HSE run on PdNi2Si2 in P4/mbm finished: volume = 12 Å³ per atom
WC run on Hf in Im-3m finished: volume = 21 Å³ per atom; vs measured: Hf (P63/mmc): volume = 22.38 Å³/atom (diffraction)